{"formula": "MgGeO2", "sg": "Cmc21", "xc": "PBE", "calculated smallest direct gap [eV]": 2.378}
{"formula": "cubic Hf1 O6 Pb1 Sn1 Ti1", "sg": "F4̄3m, No. 216", "case": "at 9 gigapascals", "xc": "HSE03", "calculated smallest direct gap [eV]": 2.824}
{"formula": "C", "sg": "Ia-3", "case": "+2.4% biaxial strain in the (110) plane, other dimensions held", "experimental value": "unstrained C (Fd-3m): smallest direct gap = 7.3 eV (ultraviolet reflectance with Kramers-Kronig analysis)", "xc": "rSCAN", "calculated smallest direct gap [eV]": 2.749}
{"formula": "monoclinic ordered In₀.₂₅Al₀.₇₅N", "sg": "Cm, No. 8", "xc": "HSE06@PBE", "calculated smallest direct gap [eV]": 3.486}
{"formula": "tetragonal ordered Cd₀.₅Zn₀.₅Te", "sg": "P4̄m2, No. 115", "xc": "GW (G0W0 from PBE)", "calculated smallest direct gap [eV]": 1.659}
{"formula": "monoclinic ordered InP₀.₇₅As₀.₂₅", "sg": "Cm, No. 8", "case": "(010)-plane biaxial strain: -0.5%", "xc": "HSE06@PBE", "calculated smallest direct gap [eV]": 1.056}
{"formula": "GeSiO4", "sg": "C2221", "case": "+2% uniaxial strain along [001], other dimensions held", "xc": "HSE06@PBE", "calculated smallest direct gap [eV]": 6.141}
{"formula": "rhombohedral ordered GeSe₀.₄Te₀.₆", "sg": "R3̄m, No. 166", "case": "at 1.5 gigapascals", "xc": "PBEsol", "remark": "doubtful: the gap is so narrow that the bands may be crossed or inverted", "calculated smallest direct gap [eV]": 0.108}
{"formula": "monoclinic Cd8 S3 Se2 Te3", "sg": "Pm, No. 6", "xc": "HSE06@PBE", "calculated smallest direct gap [eV]": 1.095}
{"formula": "cubic ordered Mg₀.₇₅Zn₀.₂₅O", "sg": "Pm3̄m, No. 221", "case": "ε_[110] = +1%, uniaxial", "xc": "PBE+D3", "calculated smallest direct gap [eV]": 3.098}
{"formula": "rhombohedral sodium metaniobate", "sg": "R3m, No. 160", "case": "ε_[0001] = +1.6%, uniaxial", "experimental value": "unstrained NaNbO3 (Pbcm): smallest direct gap = 4.45 eV (295 K, spectroscopic ellipsometry)", "xc": "GW (G0W0 from PBE)", "calculated smallest direct gap [eV]": 5.094}
{"formula": "rhombohedral octalithium plumbate", "sg": "R3̄, No. 148", "xc": "PW91", "calculated smallest direct gap [eV]": 2.700}
{"formula": "α-LiAlO2", "sg": "R-3m", "case": "-0.5% biaxial strain in the (11-20) plane", "xc": "HSE06@PBE", "calculated smallest direct gap [eV]": 8.898}
{"formula": "Bi3 Sb1 Te6", "case": "nanosheet", "xc": "GLLB-SC", "calculated smallest direct gap [eV]": 1.832}
{"formula": "trigonal Bi3 Ge1 Sc1 Se7", "sg": "P3m1, No. 156", "case": "applied [0001]–[112̄0] shear of +5.4%", "xc": "LDA", "calculated smallest direct gap [eV]": 0.557}
{"formula": "Sr2InNbO6", "sg": "P4/mmm", "xc": "r2SCAN", "calculated smallest direct gap [eV]": 2.199}